LDA gives InAl3PAs3 (space group Pm) (-1.6% uniaxial strain along [001]) a reciprocal of the direction-averaged inverse hole effective mass of 0.230 m_e.

r²SCAN gives Mn₄Al₆WO₁₆ (space group I4̄, no. 82) a highest spin moment of any atom of 4.530 μB.

PBE+D3(BJ) gives CaAgAs (space group P6₃/mmc, no. 194) (at the lattice parameters of SrAgAs) (remark: doubtful) a N(E) within ~0.2 eV of EF of 0.019 states/eV per atom.

GGA-PBE predicts that ScMn₆Sn₆ (space group P6/mmm, no. 191) has a formation energy of -0.13 eV/atom.

GGA-PBEsol predicts that PdZnPb8 (space group C222) (+0.8% biaxial strain in the (010) plane) (remark: doubtful: the k-mesh, or the interpolation on it, may be too coarse) has a N(E) within ~0.2 eV of EF of 0.512 states/eV per atom.

GGA-PBE gives GaAl5N6 (space group P31m) (-1% biaxial strain in the (11-20) plane) an atomic volume of 10.7 Å³ per atom.

PET-OMat-S (machine-learned potential) gives Mg2Pt (space group P6222) (-2% biaxial strain in the (10-10) plane) an atomic volume of 18.7 Å³ per atom.

GGA-PBEsol gives Y2AlSi2 (space group Immm) (+3% uniaxial strain along [010]) a computed bandgap of 0.00 eV.

r²SCAN gives ThPt₂Si₂ (space group P4/nmm, no. 129) ((001) plane strained biaxially by -2%) a N(E) within ~0.2 eV of EF of 0.322 states/eV per atom and an average in-plane stress (σxx + σyy)/2 (tensile > 0) of -4.709 GPa.

GGA-PBEsol predicts that InGa₃N₄ (space group P4̄m2, no. 115) has a polycrystalline shear modulus in the Voigt-Reuss-Hill approximation of 87.55 GPa, a VRH-averaged elastic modulus E of 224.6 GPa, an elastic constant C11 of 318.2 GPa, an elastic constant C12 of 58.21 GPa and an elastic constant C13 of 138.1 GPa.

LDA gives a sheet of LiSbBr4 an electron band mass of 0.36 m_e.

GGA-PBEsol predicts that CoNi₆Cu (space group P4/mmm, no. 123) (uniaxial strain ∥ [001]: +0.8%) has a unit cell dimension a of 3.464 Å, a lattice constant c of 7.003 Å, a theoretical density of 9.379 g/cm³, a mean NN distance of 2.444 Å, a shortest Cu nearest-neighbour distance of 2.449 Å and a distance from Cu to its farthest first-shell neighbor of 2.484 Å.

GGA-PBEsol predicts that KInP2S7 (space group C2) (-0.75% biaxial strain in the (001) plane) has a distance from K to its farthest first-shell neighbor of 3.501 Å and an ε⊥ (normal to the (001) plane) of 0.652 %.

SevenNet-0 (machine-learned potential) predicts that alpha-alumina (space group R3̄c, no. 167) has an atomic volume of 8.8 Å³ per atom. Experimentally, it has a volume of 8.47 Å³/atom (diffraction).

GGA-PBE gives wurtzite AlN (space group P63mc) (-0.5% biaxial strain in the (10-10) plane) an atomic volume of 10.6 Å³ per atom. In the lab, unstrained AlN (P63mc) shows a volume of 10.43 Å³/atom (diffraction).

GGA-PBEsol gives MgZnSi₂N₄ (space group P2₁, no. 4) (uniaxial strain ∥ [100]: -0.8%) a computed direct gap Eg,dir of 4.023 eV.